Calculated properties

Q: What does GGA-PBE give for the protactinium manganese phosphide PaMn2P2 (space group Pnma)?
A: The V/N is 16 Å³/atom.

Q: What does r2SCAN+U give for beta-CrHgO4?
A: The theoretical Eg (direct) is 1.75 eV.

Q: What does r²SCAN give for the niobium iron silicide NbFe4Si2 (space group P42/mnm)?
A: The largest site-resolved magnetic moment is 2.42 μ_B, the volume magnetization μ0M is 1.21 T, the magnitude of the spin polarization at the Fermi level is 6 % and the energetic preference for ferromagnetism over the lowest-lying alternative ordering is 29 meV per magnetic atom.

Q: What does r²SCAN give for FePdCu (space group P3m1)?
A: The largest site-resolved magnetic moment is 3.21 μ_B, the volume magnetization μ0M is 1.02 T, the magnitude of the spin polarization at the Fermi level is 39 % and the energetic preference for ferromagnetism over the lowest-lying alternative ordering is 80.7 meV per magnetic atom.

Q: What does HSE06 give for F6HLu2Na (space group P3)?
A: The total magnetic moment per atom is 0.0 μ_B/atom.

Q: What does r2SCAN+D4 give for AuClTe (space group P21/m)?
A: The V/N is 28 Å³/atom.

Task: estimate the r²SCAN result for the vanadium aluminum boride V3AlB2 (space group Pmmn).
Answer: largest site-resolved magnetic moment 0.77 μ_B, volume magnetization μ0M 0.00 T, magnitude of the spin polarization at the Fermi level 0.0 % and energetic preference for ferromagnetism over the lowest-lying alternative ordering 0.0 meV per magnetic atom

Q: What does r²SCAN give for Rh4CuAl3 intermetallic (space group P4/mmm)?
A: The ΔEf is -0.9 eV/atom.

Task: estimate the r2SCAN+rVV10 result for Gd3NCl6 (space group Cm).
Answer: D_calc 5.26 g/cm³, energy relative to the most stable decomposition products 72 meV per atom and cohesive energy per atom 5.05 eV/atom

Q: What does r2SCANh give for the strontium lutetium oxide SrLu2O4 (space group Cmcm)?
A: The ΔEf is -3.6 eV/atom.

Task: estimate the HSE06 result for the cesium gold selenide CsAuSe2 (space group P4/mbm).
Answer: total magnetic moment per atom 0.0 μ_B/atom

Task: estimate the r²SCAN result for NaMn5O8 (space group Cm).
Answer: D_calc 4.57 g/cm³, energy relative to the most stable decomposition products 42 meV per atom and cohesive energy per atom 4.90 eV/atom

Q: What does GGA-PBE give for the lanthanum iridium hydride LaIrH6 (space group R-3m)?
A: The total magnetic moment per atom is 0.0 μ_B/atom.

Task: estimate the a learned potential, on a structure that the potential relaxed and DFT didn't result for Li4SiO4 (space group I-4).
Answer: mean atomic volume of the structure optimised with a machine-learned potential and not with DFT 11.30 Å³/atom, MLFF formation energy E_form of the MLFF-optimised structure without DFT re-optimisation -2.609 eV/atom and MLIP energy above competing phases (MLIP-relaxed structure, no DFT relaxation) 72 meV per atom
In experiments on Li4SiO4 (P21/m), the formation enthalpy is -556.9 kcal/mol (298 K).

Q: What does r2SCAN+rVV10 give for I4La4O4Te3 (space group P2)?
A: The V/N is 32 Å³/atom.

Task: estimate the GGA-PBEsol result for Ni3S4 (space group Fd-3m).
Answer: ΔEf -0.5 eV/atom
In the lab, it shows a formation enthalpy of -301.11 kJ/mol, or -0.44583 eV/atom (298 K).

Task: estimate the r2SCANh result for SrLaCuH6 (space group Cm).
Answer: total magnetic moment per atom 0.0 μ_B/atom

Q: What does GGA-PBE give for Ta4W4Os (space group C2/m)?
A: The D_calc is 18.17 g/cm³, the energy relative to the most stable decomposition products is -8 meV per atom, the cohesive energy per atom is 8.48 eV/atom and the D(EF) is 0.33 per eV per atom.

Task: estimate the HSEsol result for the silver mercury indium telluride AgHg2InTe4 (space group I-42m).
Answer: ΔEf -0.3 eV/atom

Task: estimate the HSE06 result for BaBe2LaLuO6 (space group Cm).
Answer: theoretical energy band gap 5.1 eV

Q: What does r²SCAN give for the copper zinc gallium phosphide Cu2Zn2Ga3P5 (space group I-4m2)?
A: The ΔEf is -0.2 eV/atom.

Q: What does r²SCAN give for Sc2CuSi3 (space group P6/mmm)?
A: The total magnetic moment per atom is 0.0 μ_B/atom.

Task: estimate the a study of an altermagnet's splitting in HSE06 (with r2SCAN's k-mesh correction) result for FeTh2S5 (space group C2/c).
Answer: mean altermagnetic spin-splitting energy calculated with the HSE06 hybrid functional 0.055 eV

Task: estimate the r2SCAN+rVV10 result for the cesium nickel bromide CsNiBr3 (space group P63/mmc).
Answer: V/N 30 Å³/atom
Experimentally, it has a volume of 29.66 Å³/atom (100 K, diffraction).